First-principles data

Task: estimate the rMS-RPBEl result for Hf4CrC2Te in P-6m2 (on the lattice of Hf4AlC2Te).
Answer: theoretical E_gap 0.0 eV

Q: What does PBE0-1/3 give for VSe in Cmcm (remark: doubtful)?
A: The theoretical E_gap is 3.8 eV.

Q: What does BLYP give for Ti₈Ge in I4/mmm, No. 139?
A: The theoretical E_gap is 0.0 eV.

Task: estimate the rSCAN result for KBe2BO3F2 in R-3c.
Answer: theoretical E_gap 6.9 eV
When KBe2BO3F2 (R32) is measured, the optical gap is 8.43 eV (UV absorption edge).

Task: estimate the GW (G₀W₀@PBEsol) result for Be₂Cd₃SSe₄ in I-4m2, No. 119 (under biaxial strain of +1.5% in the (001) plane).
Answer: theoretical E_gap 1.9 eV

Q: What does DFT-HSE06 give for ZrCu₂Sb in P6₃/mmc, No. 194?
A: The theoretical E_gap is 0.0 eV.

Task: estimate the DFT-HSE06 result for BaBe₂ZnB₂O₆F₂ in P-3, No. 147 (at a pressure of 8 GPa).
Answer: theoretical E_gap 7.8 eV

Task: estimate the DFT-PBEsol result for Ge4SeTe3 in Cm (+5.4% shear strain between [010] and [001]) (remark: doubtful: the gap is so narrow that the bands may be crossed or inverted).
Answer: theoretical E_gap 0.1 eV

Q: What does DFT-PBEsol give for MgZn₂HgTe₄ in I-4, No. 82?
A: The theoretical E_gap is 0.9 eV.

Q: What does DFT-HSE06 give for KRbSe₂O₈F₂ in P1, No. 1?
A: The theoretical E_gap is 5.7 eV.

Q: What does optB88-vdW give for LuCl3 in P63/m?
A: The theoretical E_gap is 3.7 eV.

Task: estimate the HSE06+D3(BJ) result for CH₃F₂NOS in P-1, No. 2 (at a pressure of 2 GPa).
Answer: theoretical E_gap 6.8 eV

Q: What does rVV10 give for Cr₂MoSe₄Te₂ in P3m1, No. 156 (remark: not the ground state; doubtful)?
A: The theoretical E_gap is 0.0 eV.

Task: estimate the HSE06+D3 result for ScSbSe3 in P21/m (+1.6% biaxial strain in the (001) plane, other dimensions held).
Answer: theoretical E_gap 1.2 eV

Task: estimate the DFT-r2SCAN result for Rh₃Ir₅ in I-4m2, No. 119.
Answer: theoretical E_gap 0.0 eV

Task: estimate the DFT (LDA) result for Pt₆Ga₈Si in R-3, No. 148.
Answer: theoretical E_gap 0.0 eV

Task: estimate the DFT-HSE06 result for GeSiO₄ in C2, No. 5.
Answer: theoretical E_gap 6.3 eV

Q: What does optPBE-vdW give for TiAu6Pb in C2/m?
A: The theoretical E_gap is 0.0 eV.

Task: estimate the HSE06+D3(BJ) result for W₃S₂Se₂Te₂ in P3m1, No. 156 (under biaxial strain of -3% in the (0001) plane).
Answer: theoretical E_gap 0.3 eV

Q: What does revPBE0 give for GeGaBiSe in P3m1, No. 156 (lattice parameters set to GeGaSbSe values)?
A: The theoretical E_gap is 0.9 eV.

Task: estimate the DFT-r2SCAN result for Cr5Co in Cmmm (on the lattice of V5Co) (remark: doubtful).
Answer: theoretical E_gap 0.0 eV

Task: estimate the DFT-r2SCAN result for NbW₂AgAl₅ in C2, No. 5 (under biaxial strain of +1% in the (100) plane).
Answer: theoretical E_gap 0.0 eV

Q: What does HLE16 give for Pb4SSe2Te in P2/m?
A: The theoretical E_gap is 1.3 eV.

Q: What does CAM-B3LYP give for C₆H₄FNO in P2₁, No. 4?
A: The theoretical E_gap is 5.6 eV.

Task: estimate the DFT-HSE06 result for ZrHf₂N in P4/nmm, No. 129.
Answer: theoretical E_gap 0.0 eV

Q: What does r2SCAN+D3(BJ) give for C₁₀Cl₈ in P2₁/c, No. 14?
A: The theoretical E_gap is 2.3 eV.

Task: estimate the DFT-HSE06 result for rhombohedral LaCuO₃ (under biaxial strain of -0.5% in the (0001) plane).
Answer: theoretical E_gap 0.0 eV

Q: What does PBE0 give for As₂S₃ in P-1, No. 2 (under biaxial strain of +2% in the (001) plane)?
A: The theoretical E_gap is 3.5 eV.
Measurements on unstrained As2S3 (amorphous) find an optical gap of 2.22 eV.

Q: What does HISS give for Y3Cu4Ge4 in Immm?
A: The theoretical E_gap is 0.0 eV.

Q: What does vdW-DF3-opt2 give for TiZr3Pt4 in Pmmm?
A: The theoretical E_gap is 0.0 eV.

Task: estimate the DFT-r2SCAN result for Zr₃Co₂NiSi₃ in P3m1, No. 156.
Answer: theoretical E_gap 0.0 eV

Q: What does TM give for CrCoF6 in R-3?
A: The theoretical E_gap is 0.0 eV.